FrRb2TaO4 [I-42m] by DFT (PBEsol) => computed E$_{gap}$ 3.35 eV
Al2 Rh3 Y1 [P6/mmm, #191] by DFT (PBEsol) => ΔH$_f$ -0.86 eV atom⁻¹
BTe [R-3m] by rev-vdW-DF2 => lowest optical phonon frequency at Γ (imaginary shown as negative) 91.89 cm^-1, mean κ$_{lat}$ (T = 300 K) 44.80 W/m-K, in-plane (⊥ c) lattice thermal conductivity at 300 K 65.72 W/m-K, κ$_{ph}$ ∥ c at 300 K 2.970 W/m-K, average κ$_L$ at 300 K (isotopically pure) 70.87 W/m-K
F6 Na1 Ru1 [R$\bar{3}$, #148], (0001) biaxial strain, ε = -1% by DFT (PBEsol) (remark: doubtful: it relaxed to a cell whose proportions differ from the given one's by over 8%) => lowest optical phonon frequency at Γ (imaginary shown as negative) 46.03 cm^-1
GdGa3O6 [C2/m] by SevenNet-0 (machine-learned potential) => volume 12.9 Å^3/atom
Al2 As1 Ga1 In1 Sb3 [Cm, #8] by r2SCAN meta-GGA => D$_{calc}$ 4.863 g/cc, average nearest-neighbor distance 2.597 Å, lattice constant a 14.37 Å, lattice constant b 4.344 Å, length of lattice vector c 7.543 Å, ∠(a, c) of the conventional cell 100.1 degrees
Al4 As1 Ga1 Sb4 [R3m, #160] by HISS => volume 27.7 Å^3/atom
Al1 Pt2 Ti3 [P4/mmm, #123] by PET-OMat-S (machine-learned potential) => volume 15.8 Å^3/atom
Al1 O1 Y3 [Pm$\bar{3}$m, #221] by WC => volume 20.6 Å^3/atom
Au2 Si2 Sr1 [I4/mmm, #139] by DFT (PBEsol) => electrical resistivity at 300 K 14.9 μΩ·cm
Sc7AlN8 [I4/mmm] by r2SCAN meta-GGA (remark: without LO-TO splitting) => maximum zone-center phonon frequency (no LO-TO splitting) 685 cm^-1
ScTaO4 [I-4m2], -2.25% uniaxial strain along [001] by DFT-LDA => volume 12.6 Å^3/atom
Ga3 Ti4 [P6/mmm, #191] by SCAN+rVV10 => D(E) averaged from about 0.2 eV below to about 0.2 eV above E$_F$ 0.382 states/eV per atom
Mg3 Pd2 [P$\bar{3}$m1, #164] by MACE-MPA-0 (machine-learned potential) => elastic stiffness c44 28.80 GPa, isotropic Poisson ratio (VRH) 0.301, longitudinal acoustic velocity (polycrystalline average) 4.507 km s⁻¹, v$_t$ (polycrystal) 2.406 km s⁻¹, Debye temperature from elastic constants 298.8 K
As1 Ga1 In2 P1 Sb1 [Cm, #8] by DFT (PBEsol) => compression modulus 57 GPa
Zn2SnTe2Se2 [P2], at 2 GPa by PET-MAD-S 1.6 (machine-learned potential) => volume 27.6 Å^3/atom
Ca1 Mg3 O4 [Cmmm, #65] by DFT (PBEsol) => Hill shear modulus 103.4 GPa, Young's modulus (Voigt–Reuss–Hill average) 250.6 GPa, isotropic Poisson ratio (VRH) 0.211, longitudinal acoustic velocity (polycrystalline average) 8.967 km s⁻¹, v$_t$ (polycrystal) 5.424 km s⁻¹
Ga1 Nb1 Zn2 [P4/mmm, #123], uniaxially strained by -2.25% along [100] by HSE06 hybrid DFT => volume 15.0 Å^3/atom
B1 Ga3 P4 [R3m, #160] by DFT (PBEsol) => lowest optical phonon frequency at Γ (imaginary shown as negative) 67.87 cm^-1
Bi1 In1 Sb2 Se2 Te4 [Pm, #6] by rVV10 => ΔH$_f$ -0.22 eV atom⁻¹
Mo1 Nb3 Ru2 [P4/mmm, #123] by HSE12s => lowest optical phonon frequency at Γ (imaginary shown as negative) 99.89 cm^-1
Al1 Ga2 In1 Sb4 [P$\bar{4}$2m, #111] by r2SCAN meta-GGA => m$_e$* 0.04 m0
silver orthophosphate [P$\bar{3}$m1, #164], uniaxially strained by +0.5% along [11$\bar{2}$0] by DFT (PBEsol) => volume 13.5 Å^3/atom [expt.: unstrained Ag3PO4 (P-43n): volume 13.68 Å³/atom (diffraction)]
Ca1 Ir2 Zr2 [I4/mmm, #139], (001) biaxial strain, ε = +1.5% by r2SCAN meta-GGA => D(E) averaged from about 0.2 eV below to about 0.2 eV above E$_F$ 0.738 states/eV per atom, E$_{strained}$ − E$_{unstrained}$ 4.807 meV per atom, mean in-plane normal stress in the tension-positive convention 2.232 GPa